First-principles data

## orthorhombic ZrTaSi2 (Pmc21, #26)
DFT-PBEsol results
dimensionless electron–phonon coupling λel-ph: 0.445
electron MFP at 300 K: 5.704 nm

## tetragonal MnReRh4Al6 (I4/mmm, #139)
DFT (r2SCAN) results
formation energy from the elements: -0.9 eV per atom

## tetragonal HfCu2Si2 (I4/mmm, #139)
SevenNet-0 (machine-learned potential) results
formation energy from the elements: -0.4 eV per atom

## trigonal CaZn2P2 (P-3m1, #164), (0001)-plane biaxial strain: -3%
PET-OMat-S (machine-learned potential) results
V/N: 19 Å3/atom
experiment: unstrained CaZn2P2 (P-3m1): volume = 19.31 Å³/atom (diffraction)

## rhombohedral CdAlSbSe (R3m, #160), (0001)-plane biaxial strain: -1%
CAM-B3LYP results
calculated Eg (direct): 3.667 eV
strain energy Es: 2.096 meV per atom
average in-plane stress (tensile positive): -1.174 GPa

## tetragonal Cu8PdPt (P4/m, #83), at the lattice parameters of Ir8PdPt
DFT (r2SCAN) results
density of states N(E) averaged over approximately EF ± 0.2 eV: 0.395 states/eV per atom

## TaMoIr2 (Cmmm)
DFT-PBEsol results
VRH Poisson's ratio: 0.287
isotropic aggregate VP: 5.385 km/s
transverse sound velocity vt of the polycrystalline aggregate: 2.941 km/s
θD from elastic constants: 395.5 K

## rhombohedral Mg3NbSbO8 (R3m, #160)
SevenNet-l3i5 (machine-learned potential) results
formation energy from the elements: -2.3 eV per atom

## CsCl-type KH (Pm-3m, #221), (001)-plane biaxial strain: +2.4%
DFT (r2SCAN) results
total (electronic + ionic) dielectric constant: 12

## PdAuIn2 (P4/mmm), at 10 GPa
DFT (LDA) results
calculated energy gap: 0.0 eV

## monoclinic FeC2N2S2 (C2/m, #12), uniaxial ε_[100] = +1.5%, ε⊥ = 0
hybrid DFT (HSE06) results
remark: not the ground state
max. atomic spin moment ms: 3.483 Bohr magnetons
experiment: unstrained FeC2N2S2 (C2/m): ordered moment = 4.95 μB (for Fe, 10 K, neutron powder diffraction)

## trigonal CaMg5P4 (P-3m1, #164), (0001)-plane biaxial strain: +1.6%
SevenNet-l3i5+D3(BJ) (machine-learned potential) results
remark: without LO-TO splitting
top zone-centre optical mode: 302 cm^-1

## AgYSSe (R3m)
hybrid DFT (HSE06) results
V/N: 23 Å3/atom

## IrPt4 (I4/m)
DFT-PBEsol results
density of states N(E) averaged over approximately EF ± 0.2 eV: 1.529 states/eV per atom
isotropic shear modulus μ (Hill approximation): 101.3 GPa
Young's modulus (Voigt–Reuss–Hill average): 273.9 GPa
single-crystal elastic constant C11: 429.2 GPa
single-crystal elastic constant C12: 238.9 GPa
single-crystal elastic constant C13: 252.9 GPa

## HfZrB4 (Pmma), 2 + 2 superlattice
DFT (r2SCAN) results
avg. distance from Hf to its 12 NNs: 2.527 Å

## rhombohedral MgHfSe3 (R-3, #148)
DFT (r2SCAN) results
total (electronic + ionic) dielectric constant: 23